Computed values

Ga₂AlSbAs₂ (Cm, No. 8) (biaxial ε_∥ = +2%, (001) plane) was studied in DFT (r2SCAN), where its electron effective mass m* equals 0.06 m₀.
Within DFT (PBE), B2NSb (P3m1) (+2% biaxial strain in the (0001) plane) is found to have a volume per atom of 13 Å^3/atom.
Within DFT (PBEsol), Sr₂RuTiO₆ (P4/mmm, No. 123) (biaxial ε_∥ = +1.6%, (001) plane) (remark: doubtful) is found to have a largest single-site spin moment (m_max) of 0.339 μ_B.
Pb₂SnS₂Te (Immm, No. 71) (biaxial ε_∥ = -3%, (001) plane) was studied in DFT (PBEsol), where its energy difference ΔE with respect to the unstrained lattice equals 16.45 meV per atom and its mean in-plane stress σ_∥ (positive = tensile) equals -3.149 GPa.
Within PET-OMat-S (machine-learned potential), Ir4GeSi3 (Pm) is found to have an E_f of -0.6 eV/atom.
Within DFT (PBEsol), TiCd (P4/nmm, No. 129) (remark: doubtful) is found to have a ⟨v_F⟩ of 3.548 10⁵ m/s.
Ge3Sn (C2/m) (+3% shear strain between [001] and [010]) was studied in DFT (PBEsol), where its calculated E_gap equals 0.0 eV.
Within PET-OMAD-S (machine-learned potential), TaSi (Pnma, No. 62) is found to have an E_f of -0.5 eV/atom.
Within DFT (PBEsol), ruthenium (Ru) (at p = 4 GPa) is found to have a density of states within about 0.2 eV of the Fermi energy of 0.752 states/eV per atom, a ⟨v_F⟩ of 7.105 10⁵ m/s and a melting temperature of 2826 K. As measured, Ru (hexagonal, P63/mmc) at ambient pressure has a melting point of 2334 °C.
Within SevenNet-l3i5 (machine-learned potential), zinc metasilicate (ZnSiO₃) (Cm, No. 8) is found to have a minimum optical phonon frequency ω_min at the Γ point (imaginary modes negative) of 63.09 1/cm.
BaCuCoAs₂ (F222, No. 22) was studied in DFT (PBE), where its volume per atom equals 21 Å^3/atom.
Th₂CeO₆ (Immm, No. 71) was studied in DFT (PBEsol) (remark: doubtful), where its electron effective mass m* equals 9.15 m₀.
chalcopyrite CuGaSe2 (I-42d) (+1% uniaxial strain along [110]) was studied in DFT (PBEsol), where its mean transverse normal strain equals -0.300 %.
Within LAK, Ba2Sn2Se3Te3 (P-6m2) (at 2 GPa) is found to have a volume per atom of 33 Å^3/atom.
Within DFT (LDA), titanium monosilicide (TiSi) (Cmmm, No. 65) (biaxial ε_∥ = +1.5%, (001) plane) is found to have a minimum optical phonon frequency ω_min at the Γ point (imaginary modes negative) of 142.6 1/cm.
MnPtAlSn (F4̄3m, No. 216) (lattice fixed to that of MnNiAlSn) was studied in DFT (r2SCAN), where its calculated E_gap equals 0.0 eV.
Within DFT (PBE), Zn₆STe₅ (Cm, No. 8) is found to have a distance from tellurium to the closest atom in its first coordination shell of 2.617 Å and a maximum distance from Te to its first-shell neighbors of 2.699 Å.
lanthanum ditelluride (LaTe₂) (Pa3̄, No. 205) was studied in PBE+D3(BJ), where its ΔE relative to P4/nmm equals 437.5 meV per atom.
Within GFN1-xTB (tight binding), ordered W₀.₂₅Mo₀.₇₅S₂ (Imm2, No. 44) (remark: doubtful: it relaxed to a cell whose proportions differ from the given one's by over 8%) is found to have an electron effective mass m* of 0.83 m₀.
Within DFT (PBE), a two-dimensional crystal of cobalt(II) bromide (CoBr₂) (strained +3% along both in-plane axes) is found to have a largest single-site spin moment (m_max) of 2.408 μ_B.
Within GW (G0W0 from LDA), SnPbBr₄ (P2/m, No. 10) (+5.4% shear, axes [010] and [001]) is found to have a calculated E_gap of 3.1 eV.
Within DFT (PBE), a two-dimensional crystal of ZrSn₂S₆ (lattice fixed to that of TiSn₂S₆) is found to have a mean nearest-neighbor separation of 2.561 Å, a vertical height h between the lowest and highest atoms of 3.044 Å and a mean distance between the zirconium site and the 6 closest atoms of 2.575 Å.
Within PBE+D3(BJ), Pb₃ZnS₄ (R3̄m, No. 166) is found to have an E_f of -0.6 eV/atom.
A two-dimensional crystal of HfSnS₂Se₂ was studied in DFT (LDA), where its E_vac − E_F equals 6.1 eV.
Within DFT (PBE), GeBiSbTe₄ (I4̄m2, No. 119) (remark: without LO-TO splitting) is found to have a top zone-centre optical mode of 101 1/cm.
Within EAM (force field), Al2Cu (P4/mmm) is found to have a volume per atom of 17 Å^3/atom. In the lab, Al2Cu (I4/mcm) shows a volume of 14.96 Å³/atom (diffraction).
CdHgSSe (Pmm2, No. 25) was studied in DFT (r2SCAN), where its volume per atom equals 27 Å^3/atom.
Pb5C3Ge2 (I-4m2) (at 3 GPa) was studied in DFT (PBE), where its volume per atom equals 23 Å^3/atom.
Pb₂ZrNbO₆ (P4/mmm, No. 123) (at p = 10 GPa) was studied in DFT (PBEsol), where its volumetric change equals -4.847 %.
pyrolusite (manganese dioxide) was studied in PW91 (remark: not the ground state; doubtful: it includes the strain energy of another functional's geometry), where its E_f equals -1.8 eV/atom. In the lab, it shows a formation enthalpy of -520.03 kJ/mol (pyrolusite, β).
Within DFT (PBE), CsRbMnH₆ (F4̄3m, No. 216) is found to have an E_f of -0.1 eV/atom.
Within DFT (PBEsol), ordered W₀.₂₅Mo₀.₇₅N (P3̄m1, No. 164) is found to have a density of states within about 0.2 eV of the Fermi energy of 0.360 states/eV per atom, a Hill-averaged shear modulus G_H of 230.5 GPa, an E_VRH of 577.7 GPa, a C11 of 659.0 GPa, a C12 of 234.8 GPa and a C13 of 231.3 GPa.